{"formula": "TiSe (titanium selenide)", "sg": "P6_3/mmc", "case": "[0001] axis strained uniaxially by -0.5%", "xc": "r²SCAN", "V/N [Å3/atom]": 17.1, "lab value": "unstrained TiSe (P63/mmc): volume 17.06 Å³/atom (diffraction)"}